Simulation summary

## trigonal AsGe2SbTe5 (space group P3m1), neutral antimony self-interstitial (Sb_i), 36-atom cell, chemical potentials of the pure elements
r2SCAN+rVV10 results
remark: doubtful: it includes the strain energy of another functional's geometry
defect formation energy: 1.36 eV

## monoclinic Al3Ca4Li5 (space group P2/m)
SevenNet-0 (machine-learned potential) results
bulk modulus: 26 GPa

## orthorhombic CHf3N2 (space group Immm)
MACE-MPA-0 (machine-learned potential) results
bulk modulus: 294 GPa

## monoclinic C6Si5Sn (space group Cm)
r2SCAN results
calculated widest gap near the Fermi level: 1.225 eV
calculated gap between filled and empty levels: 1.225 eV

## delafossite AgInO2 (space group R-3m)
LAK results
calculated smallest direct gap: 1.823 eV
expt.: smallest direct gap 3.0 eV (3-layer polytype, powder, diffuse reflectance)

## hexagonal ordered Zr0.5Ti0.5As (space group P-6m2)
RPBE results
density of states within about 0.4 eV of the Fermi level: 0.426 states/eV per atom

## monoclinic GaO3Sc (space group C2/m), (100)-oriented surface, 12.5 Å thick film
PBEsol results
calculated band gap: 3.52 eV

## PdSe2 (space group Pa-3), (001) surface, 9.5 Å film
PBEsol results
surface energy: 0.35 J/m2

## monoclinic AlGaIn2P4 (space group Cm), (010)-oriented surface, 4.0 Å thick film
PBE0@PBE results
calculated smallest direct gap: 3.569 eV

## cubic CoSSb (space group P2_13), neutral missing cobalt atom (v_Co), 24-atom cell, chemical potentials of the pure elements
PET-OMat-S (machine-learned potential) results
defect formation energy: 1.92 eV

## rhombohedral LiSbTe2 (space group R-3m), (11-20)-oriented surface, 4.3 Å thick film
HSE06 results
calculated band gap: 1.67 eV

## hexagonal ordered Ge0.75Si0.25 (space group P6_3mc), (10-10)-oriented surface, H-capped slab of thickness 3.4 Å
PBEsol results
distance between the film's outermost nuclei other than H: 2.251 Å
shortest distance between two atoms other than H: 2.392 Å

## hexagonal Co3Ge2SiTi3 (space group P-6)
r2SCAN+rVV10 results
net moment: 0.18 μB/atom

## orthorhombic CN2Ti3 (space group Immm), (001)-oriented surface, 18.0 Å thick film
PBEsol results
mean distance to the nearest neighbour: 2.079 Å
distance between the film's outermost nuclei: 16.38 Å
shortest distance between two atoms: 2.004 Å

## VZr (space group Pm-3m), neutral Zr-on-V antisite, 32-atom cell
PBEsol results
density of states within about 0.4 eV of the Fermi level: 1.370 states/eV per atom
spin polarisation near the Fermi level: -1.59 %
net spin moment of the cell: 1.487 μB
largest spin moment on one atom: 1.773 μB

## HfS6TaZr, neutral missing sulfur atom (v_S) (next to 1 Hf and 2 Zr) in a sheet, 27-atom supercell
PBE results
remark: doubtful
density of states within about 0.4 eV of the Fermi level: 0.383 states/eV per atom

## trigonal GeSiTa (space group P3_212), (0001)-oriented surface, 6.7 Å thick film
PBEsol results
mean distance to the nearest neighbour: 2.617 Å
distance between the film's outermost nuclei: 4.759 Å
shortest distance between two atoms: 2.530 Å

## trigonal Ga3InSSe3 (space group P3m1), iodine atom occupying a selenium lattice site (I_Se) (site 1 of 3), substituted fraction x = 1/12
PBE+D3(BJ) results
substitution energy: 1.06 eV

## tetragonal Ge2Ru2Th (space group I4/mmm), (100)-oriented surface, 8.5 Å thick film
r2SCAN results
work function: 4.23 eV

## trigonal Ag3C2NaO6 (space group P-3m1)
PBE results
energy of formation: -0.94 eV/atom

## theta-Al2O3 (space group C2/m), (100) surface, 5.7 Å film
revPBE+D3(BJ) results
remark: doubtful: it includes the strain energy of another functional's geometry
surface energy: 1.14 J/m2
expt.: Al2O3 (phase not stated): mean surface energy 0.905 J/m² (face)

## zinc-blende CdS
PBEsol results
longitudinal speed of sound in a polycrystal: 4.192 km/s
transverse speed of sound in a polycrystal: 1.894 km/s
elastic Debye temperature: 218.0 K
expt.: CdS (P63mc): longitudinal speed of sound 4.25 km/s (single crystal, low temperature, resonant Brillouin scattering), transverse speed of sound 1.8 km/s (300 K); CdS (wurtzite, P63mc): Debye temperature 219 K (0 K)

## monoclinic ordered TiSi0.5Ge0.5 (space group C2/m), (010)-oriented surface, 7.3 Å thick film
PBE results
remark: doubtful
mean distance to the nearest neighbour: 2.626 Å
distance between the film's outermost nuclei: 5.743 Å
shortest distance between two atoms: 2.551 Å

## tetragonal Al2CoNi (space group P4/mmm)
EAM (force field) results
volume: 11.6 Å³/atom

## MoGe2 (space group Pnma), (001) surface, 8.5 Å film
PBEsol results
work function: 4.04 eV

## rhombohedral Au2MgPbSn2 (space group R3m), (11-20)-oriented surface, 9.2 Å thick film
r2SCAN results
remark: doubtful
density of states within about 0.2 eV of the Fermi level: 0.357 states/eV per atom

## ordered Hf0.5Ti0.5Te2, two-dimensional structure
PBE results
density of states within about 0.4 eV of the Fermi level: 0.377 states/eV per atom

## rhombohedral In2O3
PBEsol+D3(BJ) results
volume: 12.8 Å³/atom
expt.: volume 12.61 Å³/atom (diffraction)

## orthorhombic Ba2Ca4LiN2Na (space group Amm2)
PBE results
remark: doubtful: it includes the strain energy of another functional's geometry
energy of mixing from NaLiBa6N2 and NaLiCa6N2 in the P-6m2 structure: 12.63 meV/atom

## ZrMoSi (space group Fmmm), (110) surface, 4.4 Å film
PBE results
work function: 3.75 eV

## MgCdZn2S4 (space group Amm2), neutral Cd vacancy, 32-atom cell
optB88-vdW results
remark: doubtful: the moment doesn't fit the electron count, so bands are partly filled on this k-mesh
net spin moment of the cell: 1.112 μB
largest spin moment on one atom: 0.285 μB

## trigonal NPPbZn (space group P3m1), (11-20)-oriented surface, 5.7 Å thick film
PBE+D3(BJ) results
remark: doubtful
density of states within about 0.2 eV of the Fermi level: 0.278 states/eV per atom